Computed values

GGA-PBE predicts that CsKCl2 (R-3m) (at 2 GPa) has a bulk modulus of 23 GPa.

PBE+D3 gives InGaS$_2$ (P$\bar{6}$m2, no. 187) a bulk modulus of 35 GPa.

GGA-PBEsol gives Li$_4$SrSe$_2$I$_2$ (P4/mmm, no. 123) a bulk modulus of 24 GPa.

PET-OMat-S (machine-learned potential) predicts that Co (Fm$\bar{3}$m, no. 225) has a bulk modulus of 169 GPa. Experiment gives it a bulk modulus of 182 GPa (300 K).

optB88-vdW predicts that AuGa2 (Fm-3m) has a bulk modulus of 67 GPa.

MACE-MPA-0 (machine-learned potential) gives YSi$_2$TaO$_8$ (I$\bar{4}$, no. 82) a bulk modulus of 202 GPa.

PET-OMat-S (machine-learned potential) gives Ca4P2O (I4/mmm) a bulk modulus of 62 GPa.

PET-OMat-S (machine-learned potential) predicts that Sc2AlN3 (Imm2) has a bulk modulus of 150 GPa.

MACE-MPA-0 (machine-learned potential) predicts that CaMnPBr (P4/mmm) (remark: not the ground state) has a bulk modulus of 47 GPa.

GGA-PBE predicts that WGeSi (I4mm, no. 107) has a bulk modulus of 186 GPa.

DFT-LDA gives half-Heusler YPtBi a bulk modulus of 107 GPa.

PET-MAD-S 1.6 (machine-learned potential) gives KSc$_2$AgS$_4$ (P2/m, no. 10) a bulk modulus of 57 GPa.